When half-Heusler ScPdSb is calculated with HSE, the calculated largest E$_{g}$ near the Fermi energy is 0.478 eV and the calculated highest occupied to lowest unoccupied eigenvalue gap is 0.478 eV. Experimentally, it has a band gap of 0.23 eV.
We ran GGA-PBEsol on BaH$_{2}$ (Pnma) and found that its calculated largest E$_{g}$ near the Fermi energy is 2.491 eV and its calculated highest occupied to lowest unoccupied eigenvalue gap is 2.491 eV.
When Mg$_{4}$Zn$_{2}$O$_{5}$Cl (Cm) (close pair) is calculated with optB88-vdW (remark: doubtful: it includes the strain energy of another functional's geometry), the binding energy E$_{b}$ of the defect pair (negative for attraction) is -4.434 eV.
We ran GGA-PBEsol on ScBiAlGaO$_{6}$ (R3) and found that its cell volume per atom is 10.9 A^3/atom.
We ran r²SCAN on LaTaO$_{4}$ (P2/c) and found that its cell volume per atom is 13.8 A^3/atom. In the lab, LaTaO4 (Cmc21) shows a volume of 13.72 Å³/atom (diffraction).
When PdZnAl$_{6}$ (Pmmm) is calculated with GGA-PBEsol, the mean density of states in a window of roughly ±0.4 eV centred on E$_{F}$ is 0.345 states/eV per atom.
When the (111) surface of VIr3 (Pm-3m) (11.0 Å film) is calculated with rev-vdW-DF2 (remark: doubtful: it includes the strain energy of another functional's geometry), the surface formation energy is 2.91 J/m².
When TiRuO4 (Cmmm) is calculated with HSE, the highest spin moment of any atom is 1.211 Bohr magnetons.
We ran GGA-PBEsol on In$_{2}$CO(11$\bar{2}$0) (P$\bar{6}$m2) (3.9 Å film) and found that its CBM depth below vacuum is 4.62 eV.
We ran SevenNet-0 (machine-learned potential) on LuYO$_{3}$ (P3m1) and found that its cell volume per atom is 13.3 A^3/atom.
When MgAs$_{2}$O$_{6}$(100) (P4$_{2}$/mnm) (6.7 Å film) is calculated with GGA-PBEsol, the ionization energy is 8.35 eV.
When HfZr$_{2}$TiO$_{8}$ (I$\bar{4}$) is calculated with GGA-PBEsol, the orientationally averaged effective hole mass (harmonic average) is 1.565 m_e.
When Cu$_{2}$InScO$_{4}$(11$\bar{2}$0) (P$\bar{3}$m1) (6.6 Å film) is calculated with GGA-PBE, the ionization energy is 4.63 eV.
When aluminum incorporated on the nickel sublattice (next to 12 Ni) in CuNi$_{7}$ (Fm$\bar{3}$m) (1 in 28) is calculated with GGA-PBEsol (remark: doubtful), the total magnetic moment per cell is 12.34 Bohr magnetons.
When WC-type MoC(11$\bar{2}$0) (5.8 Å film) is calculated with GGA-PBE (remark: doubtful: it includes the strain energy of another functional's geometry), the surface formation energy is 3.35 J/m².
When CsSi(001) (Cmcm) (9.7 Å film) is calculated with SCAN (remark: doubtful: it includes the strain energy of another functional's geometry), the surface formation energy is 0.32 J/m².
When VSe(11$\bar{2}$0) (P6$_{3}$/mmc) (5.5 Å film) is calculated with HSE03 (remark: not the ground state; doubtful: this k-mesh is coarse for a metal), the E$_{vac}$ − E$_{F}$ is 4.39 eV.
We ran PBE+D3(BJ) on BiSbSTe$_{2}$ (C2/m) and found that its mean interlayer d-spacing is 9.720 Å.
When Al substituting for C in LiC (Immm) (under -1.5% of biaxial strain in the (100) plane, 1 in 16) is calculated with GGA-PBE, the substitutional energy is 3.41 eV.
We ran HSE on AgCrTe$_{2}$(11$\bar{2}$0) (P$\bar{3}$m1) (6.3 Å film) (remark: doubtful: this k-mesh is coarse for a metal) and found that its E$_{vac}$ − E$_{F}$ is 5.08 eV.
We ran r²SCAN on Zn$_{2}$SeTe (P$\bar{4}$m2) and found that its modulus of rigidity (Hill average) is 27.24 GPa, its Young's modulus (Voigt–Reuss–Hill average) is 70.41 GPa, its stiffness matrix element C11 is 100.0 GPa, its stiffness matrix element C12 is 25.21 GPa, its stiffness matrix element C13 is 44.79 GPa and its stiffness matrix element C33 is 78.82 GPa.
When the (0001) surface of 4H-Ge (P63/mmc) (13.4 Å film, hydrogen-capped) is calculated with DFT-LDA, the E$_{surf}$ with the bulk solid and H$_{2}$ molecules as reference states is 0.148 J/m².
When Li$_{4}$SiGeO$_{6}$(010) (Cm) (4.7 Å film) is calculated with GGA-PBEsol, the ionization energy is 5.93 eV.
When a two-dimensional crystal of CrBr$_{2}$ (C2/m) (4 layers) is calculated with PBE+D3(BJ) (remark: not the ground state), the net magnetization is 1.33 Bohr magnetons per atom.
We ran GGA-PBE on Na$_{3}$AgTa$_{2}$Sb$_{2}$O$_{12}$ (R3) and found that its m$_{e}$* is 0.47 m_e.
When a neutral tungsten vacancy in WMoSe$_{3}$Te (P3m1) (24-atom cell, from the pure elements) is calculated with PET-OMat-S+D3(BJ) (machine-learned potential), the energy of formation is 4.31 eV.
We ran GGA-PBE on InGaAlAs$_{3}$(11$\bar{2}$0) (P3m1) (8.2 Å film) and found that its CBM depth below vacuum is 3.97 eV.
We ran GGA-PBE on the (11-20) surface of rhombohedral BiAlO3 (R3c) (5.4 Å film) and found that its surface formation energy is 0.72 J/m².
When a two-dimensional crystal of BiSbI$_{6}$ (R3) (3 layers) is calculated with PBE+D3 (remark: doubtful), the orientationally averaged effective hole mass (harmonic average) is 5.561 m_e.
We ran GGA-PBEsol on a neutral gallium vacancy (site 2 of 4) in Ga$_{2}$AlPAs$_{2}$ (Pm) (24-atom cell) and found that its mean outward relaxation of the nearest neighbours around the defect is -0.180 Å and its largest displacement of a host atom is 0.207 Å.
We ran r²SCAN on a neutral gallium vacancy in In$_{2}$GaP$_{3}$ (P3m1) (24-atom cell) and found that its calculated largest E$_{g}$ near the Fermi energy is 1.066 eV and its calculated highest occupied to lowest unoccupied eigenvalue gap is 0.000 eV.
We ran PBE+D3(BJ) on a two-dimensional crystal of WS$_{2}$ (P6$_{3}$/mmc) (2 layers) and found that its orientationally averaged effective hole mass (harmonic average) is 0.884 m_e.